We ran WC on NbMo3CN3 in P3m1 and found that its theoretical band gap is 0.00 eV.
We ran HLE17 on CuAlSe2 in P4_2/m and found that its electron effective mass is 0.51 m0.
When C18H12N6NiS4 in P-1 (at 4 gigapascals) is calculated with r2SCAN+D3(BJ), the average volume per atom is 10.5 Å³ per atom. Measurements on C18H12N6NiS4 (P-1) at ambient pressure find a volume of 12.44 Å³/atom (100 K, diffraction).
We ran MACE-MPA-0 (machine-learned potential) on MnPd2 in Pnma and found that its enthalpy of formation is -0.27 eV/atom.
When Na2ScFeO4 in P2/m is calculated with DFT-PBEsol, the largest atomic spin magnetic moment is 3.970 μ_B.
When NaSbV4O12 in P-1 (+1% equibiaxial strain in (001)) is calculated with DFT-PBEsol, the E_strained − E_unstrained is 0.333 meV atom⁻¹ and the average in-plane stress (tensile positive) is 0.536 GPa.
When PdRuSi2 in P4mm is calculated with DFT-HSE06, the theoretical band gap is 0.00 eV.
We ran optPBE-vdW on Yb2FeH6 in Fm-3m and found that its strong optical absorption onset E_onset at 10 μm⁻¹ is 3.926 eV, its R(589 nm) is 17.54 %, its refractive index n (λ = 589 nm) is 2.439, its optical extinction coefficient at a wavelength of 589 nm is 0.064, its refractive index n (λ = 193 nm) is 1.940 and its optical extinction coefficient at a wavelength of 193 nm is 1.198.
When Na2PbSiSe4 in I-42m is calculated with DFT-PBEsol (remark: without LO-TO splitting), the ω_max(Γ) is 403 1/cm.
We ran DFT-PBEsol on SnGe3O8 in C2/m and found that its electron effective mass is 0.21 m0.
When Au2AsBi in I-42d (with the lattice vectors of Tl2AsBi) is calculated with DFT-r2SCAN, the average nearest-neighbour interatomic distance is 2.756 Å and the average of the 4 shortest interatomic distances from the Au site is 2.867 Å.
When Ti10Zn8InGa in I4/mmm is calculated with DFT-HSE06, the average DOS within approximately ±0.4 eV of the Fermi level is 0.713 states/eV per atom.
We ran PET-OMAD-S (machine-learned potential) on MgHg2STe2 in Cm (remark: without LO-TO splitting) and found that its ω_max(Γ) is 334 1/cm.
When Al4B3Sb7 in Imm2 is calculated with PET-OMat-S (machine-learned potential), the average volume per atom is 24.8 Å³ per atom.
We ran DFT-r2SCAN on Ag2Ga2SSe3 in P1 (P1 site ordering, fraction of unlike pairs = 58%) and found that its average volume per atom is 24.1 Å³ per atom.
We ran DFT-HSE06 on Y3Co2Zn4 in P-6 and found that its theoretical band gap is 0.00 eV.
We ran DFT (LDA) on HgZn4S4Te in Imm2 (remark: doubtful: the gap is so narrow that the bands may be crossed or inverted) and found that its theoretical band gap is 0.12 eV.
When Ca2BiTlS5 in Cmc2_1 (at 6 gigapascals) is calculated with DFT-r2SCAN, the electron effective mass is 0.18 m0.
We ran DFT (LDA) on Sr2ScPt4Ga3 in P-4m2 and found that its average DOS within approximately ±0.2 eV of the Fermi level is 0.473 states/eV per atom.
When IrCu in I41/amd is calculated with DFT-PBEsol, the bulk modulus is 271 GPa.
When RhPS in Pmn2_1 is calculated with DFT-r2SCAN, the average volume per atom is 15.5 Å³ per atom.
We ran N12 on SrPtTeO6 in P312 and found that its Debye temperature derived from elastic moduli is 375.6 K.
We ran rSCAN on BaAl2SnO6 in P4/mmm and found that its enthalpy of formation is -2.52 eV/atom.
When Ba2FeZnN in P4/mmm is calculated with SevenNet-l3i5 (machine-learned potential) (remark: not the ground state), the min. optical phonon freq. at Γ (imag. as negative) is 48.40 1/cm.